We ran r²SCAN, corrected for spin-orbit coupling on Ba2BiInS5 in Cmc21 and found that its calculated direct band gap is 2.10 eV.

We ran HSE06 hybrid DFT on monoclinic CuCaP2O7 in #14 (using the r2SCAN+U-optimized structure) (remark: on the structure from r²SCAN+U, of the electrons alone, at long wavelengths) and found that its refractive index is 1.68 and its refractive index anisotropy (Δn) is 0.0586.

When 2D layered perovskite Cs3Sb2I9 is calculated with revPBE+D3, the a-axis length is 8.435 angstrom and the unit-cell edge length c is 10.414 angstrom. Experimentally, it has a = 8.46, c = 10.398 Å (X-ray diffraction).

We ran RPBE on YbP in Fm-3m and found that its enthalpy of formation is -1.12 eV per atom.

We ran HSEsol on Ba4Ru3O10 in Cmce and found that its aggregate shear modulus is 53.7 GPa, its polycrystalline Young's modulus E is 140 GPa, its orientation-averaged Poisson's ratio is 0.303, its single-crystal elastic constant C11 is 202 GPa, its single-crystal elastic constant C12 is 82.6 GPa and its single-crystal elastic constant C13 is 75.6 GPa.

We ran r²SCAN+D4 on orthorhombic calcium iridium oxide CaIrO3 in #63 and found that its aggregate shear modulus is 84.0 GPa, its polycrystalline Young's modulus E is 219 GPa, its orientation-averaged Poisson's ratio is 0.301, its single-crystal elastic constant C11 is 423 GPa, its single-crystal elastic constant C12 is 105 GPa and its single-crystal elastic constant C13 is 80.0 GPa.

When antifluorite Mg2Ge in Fm-3m is calculated with RPBE, the longitudinal sound velocity is 5.85 km s⁻¹, the speed of sound (shear) is 3.71 km s⁻¹ and the Debye temperature is 429 K. Experiment gives it a Debye temperature of 363 K (300 K).

When monoclinic BaKB5O9 in #14 is calculated with HSEsol, the volume is 12.3 Å3/atom. Experimentally, BaKB5O9 (P21/c) has a volume of 12.29 Å³/atom (296 K, diffraction).

When MnNb2O6 in Pbcn is calculated with HSEsol (remark: in its own antiferromagnetic order), the magnetic moment is 0.00 μB per atom.

When rhombohedral CsGeCl3 is calculated with r²SCAN0, the calculated bandgap is 3.94 eV.

We ran PBE+D3 on UAs2 in P4/nmm and found that its enthalpy of formation is -0.65 eV per atom. As measured, it has a formation enthalpy of -252 kJ/mol (298 K).

We ran r2SCAN meta-GGA on BeI2 in I41/acd and found that its calculated bandgap is 4.63 eV.

We ran r²SCAN0 on monoclinic zinc arsenide ZnAs2 in #14 and found that its a-axis length is 9.251 angstrom, its b-axis lattice constant is 7.687 angstrom, its unit-cell edge length c is 7.993 angstrom and its crystallographic angle β is 102.47 deg. Experimentally, ZnAs2 (P21/c) has a = 9.287, b = 7.691, c = 8.01 Å (X-ray diffraction, on the paper's own axes).

When trigonal Pt2Al3 intermetallic in #164 is calculated with BLYP, the enthalpy of formation is -1.10 eV per atom. Experiment gives Pt2Al3 (P-3m1) a formation enthalpy of -475 kJ/mol (quoted from the de Boer and Pretorius compilations).

We ran r²SCAN+rVV10 on fcc Ir and found that its a-axis length is 3.833 angstrom. As measured, it has a = 3.839 Å (fcc, synthetic).

When VCl3 in R-3 is calculated with SCAN, the volume is 24.0 Å3/atom. When it is measured, the volume is 22.62 Å³/atom (diffraction).